At the r2SCAN level, the (112̄0) face of AlGaN₃Sc (P3m1) (4.8 Å thick film) shows a theoretical band gap E_g of 1.7 eV.
At the HSE06@PBE level, a 2D slab of Bi₂Te₃ (bismuth telluride) (R3̄m) (1 monolayer) shows a theoretical band gap E_g of 1.5 eV. In experiments on Bi2Te3 (rhombohedral tetradymite, R-3m), the band gap is 0.14 eV (film, 10 layers, 300 K, ARPES).
According to HSE06, wurtzite aluminum arsenide (P6₃mc) has a theoretical band gap E_g of 2.4 eV. In the lab, AlAs (zinc blende, F-43m) shows a band gap of 2.15 eV (300 K, indirect).
At the PBE+D3(BJ) level, Al3In3P5As (P1) shows a theoretical band gap E_g of 1.5 eV.
At the PBEsol level, a (110) film of Ac (about 10 Å thick, with Y for the outermost Ac) shows a theoretical band gap E_g of 0.0 eV.
According to HSE06, the (112̄0) face of ordered Sn₀.₂₅Si₀.₇₅ (R3m) (hydrogen-terminated film, 10.2 Å thick) has a theoretical band gap E_g of 1.6 eV.
At the HSEsol level, Ge₃SSeTe (Cm) shows a theoretical band gap E_g of 0.3 eV.
According to PBE, the (110) face of Pb₂Se₂SnTe (I4/mmm) (9.2 Å thick film) has a theoretical band gap E_g of 0.3 eV.
At the LDA level, ordered Sc₀.₇₅In₀.₂₅N (P2/c) shows a theoretical band gap E_g of 1.0 eV.
According to HSE03, the (112̄0) face of In₂NP (P3m1) (9.7 Å thick film) has a theoretical band gap E_g of 0.6 eV.
At the PBEsol+D3(BJ) level, the (112̄0) face of ordered Cd₀.₅Zn₀.₅Te (R3m) (8.8 Å thick film) shows a theoretical band gap E_g of 1.8 eV.
At the HSE06@PBE level, the (112̄0) face of MgSSeSn (R3m) (7.8 Å thick film) shows a theoretical band gap E_g of 1.9 eV.
According to PW91, ordered Sn₀.₅Ge₀.₅TiO₄ (Pmmm) has a theoretical band gap E_g of 1.4 eV.
At the PBE+D3(BJ) level, the (100) face of cristobalite-like boron arsenate (6.9 Å thick film) shows a theoretical band gap E_g of 3.3 eV.
At the PBE level, the (101̄0) face of FeMnTe₂ (P3̄m1) (10.8 Å thick film) shows a theoretical band gap E_g of 0.0 eV.
At the AM05 level, wurtzite SiGe (P63mc) shows a theoretical band gap E_g of 0.5 eV. When Si0.5Ge0.5 (alloy, amorphous) is measured, the optical gap is 1.43 eV (film, hydrogenated a-Si,Ge:H, about 50 at.% Ge, magnetron sputtered, Tauc plot).